Simulation summary

We ran HSE06 on Hf1 O3 V1 [No. 148] and found that its computed energy band gap is 3.3 eV. We ran HSE06 on SrCa3Cu4N4 [P-42m] and found that its computed energy band gap is 1.2 eV. When langasite-type Sr3Al3TaSi2O14 is calculated with HSE06, the computed energy band gap is 6.4 eV. When PbBr2 [P-3m1] is calculated with HSE06, the computed energy band gap is 3.2 eV. Measurements on PbBr2 (Pnma) find a band gap of 4.1 eV (8 K, two-photon excitation spectroscopy). When AlHf6Ge13O38(AsO4) [P1] is calculated with HSE06, the computed energy band gap is 5.3 eV. When Al1 As8 Ga7 [No. 216] is calculated with HSE06, the computed energy band gap is 1.6 eV. We ran HSE06 on Al2 As2 Mg1 Te2 Zn1 [No. 113] and found that its computed energy band gap is 2.5 eV. We ran HSE06 on Ag4PbCd2SnS8 [P-4] and found that its computed energy band gap is 0.9 eV. When Be1 Ge2 N4 Zn1 [No. 82] is calculated with HSE06, the computed energy band gap is 3.9 eV. We ran HSE06 on Cd1 O42 Sn27 [No. 146] and found that its computed energy band gap is 2.8 eV. When Ba2 Ca1 H6 [No. 164] is calculated with HSE06, the computed energy band gap is 3.1 eV. When Cu1 Ga1 La2 O6 [No. 148] is calculated with HSE06, the computed energy band gap is 2.1 eV.